DFT results

| Formula | Symmetry | experiment | Method | Result |
|---|---|---|---|---|
| Tl2FePd3S6 | P-3m1 | - | DFT-r2SCAN | largest atomic moment 2.10 μB; magnetisation 0.00 T |
| NiPdF4 | P-421m | - | r2SCAN+U | volume 13 Å³ per atom |
| spinel NiFe2O4 | Fd-3m | density = 5.37 g/cm³ (spinel, X-ray density) | r2SCAN+U | density 5.16 g/cm³; energy above competing phases 126 meV/atom |
| YbPt | Pm-3m | - | DFT-PBE | density 14.58 g/cm³; energy above competing phases 26 meV/atom; cohesive energy 4.62 eV/atom; states at Fermi level 2.40 per eV per atom |
| Ba2TiNbO6 | Fm-3m | - | DFT-PBE | formation energy -3.0 eV per atom |
| KSbO3 | R-3 | - | r2SCANh | net magnetic moment 0.0 μB per atom |
| Fe2Se2Cl15 | P-1 | - | r2SCAN+rVV10 | calculated least direct gap 1.39 eV |
| MgP2N4 | I-4 | - | DFT-r2SCAN | bulk modulus 156 GPa |
| BaSm2CoO5 | Immm | volume = 14.54 Å³/atom (diffraction) | DFT-HSE06 | volume 14 Å³ per atom |
| YBO3 | Pnma | YBO3 (Cmcm): volume = 10.89 Å³/atom (diffraction) | r2SCAN+U | volume 12 Å³ per atom |
| Ho2NiSn6 | Cmmm | - | DFT-r2SCAN | energy given off on taking up O2 10.54 eV per molecule; mass that the first step takes up as O2 4.4 % |
| CaCo3B2 | P6/mmm | - | DFT-r2SCAN | net magnetic moment 0.0 μB per atom |
| K2Cu3CdSe4 | P42/mcm | - | DFT-r2SCAN | volume 23 Å³ per atom |
| CsCl | F-43m | CsCl (Pm-3m): volume = 34.84 Å³/atom (diffraction) | DFT-PBE | volume 60 Å³ per atom |
| LaZrO2N | Pnma | - | DFT-r2SCAN | net magnetic moment 0.0 μB per atom |
| Mn2CrOsO6 | R3 | - | r2SCAN+U | density 6.82 g/cm³ |
| Ta2Rh5Sn | P4/mmm | - | DFT-PBE | volume 16 Å³ per atom |
| KOH | Cmc21 | - | DFT-r2SCAN | shear modulus 11 GPa; Young's modulus 28 GPa |
| Ba2GdNiO6 | Fm-3m | - | r2SCAN+U | formation energy -2.4 eV per atom |
| Ni2O3 | R-3 | Ni2O3 (phase not stated): formation enthalpy = -489.5 kJ/mol | r2SCAN+rVV10 | formation energy -1.1 eV per atom |
| Rb2TiBr6 | Fm-3m | - | r2SCAN+rVV10 | density 4.13 g/cm³; energy above competing phases -68 meV/atom; cohesive energy 3.43 eV/atom |
| ScNiAl | P-62m | - | DFT-r2SCAN | net magnetic moment 0.0 μB per atom |
| CeLuIr4Si4 | P4/mmm | - | DFT-PBE | volume 17 Å³ per atom |
| Li2SnTeO6 | Pnn2 | - | DFT-r2SCAN | electronic permittivity by r2SCAN 3.52 |
| (NO2)IrF6 | P2/m | - | r2SCAN+rVV10 | volume 12 Å³ per atom |
| U3CS | Cm | - | DFT-r2SCAN | net magnetic moment 0.0 μB per atom |
| Be2As2O7 | Cmmm | - | r2SCAN+rVV10 | shear modulus 114 GPa; Young's modulus 285 GPa |
| BiCl3 | P21/c | - | an optimally tuned hybrid with spin-orbit coupling | calculated band gap 4.2 eV |
| Ti2InB2 | P63/mmc | - | DFT-r2SCAN | calculated band gap 0.0 eV |
| PbHgF4 | I41/amd | - | DFT-r2SCAN | formation energy -2.1 eV per atom |
| Sr3Cr2H2O5 | I4/mmm | - | DFT-PBE | largest atomic moment 2.11 μB; magnetisation 0.00 T; lead of parallel spins over the best other order -158 meV per magnetic atom |
| ClO2F | P212121 | - | r2SCAN+D4 | net magnetic moment 0.0 μB per atom |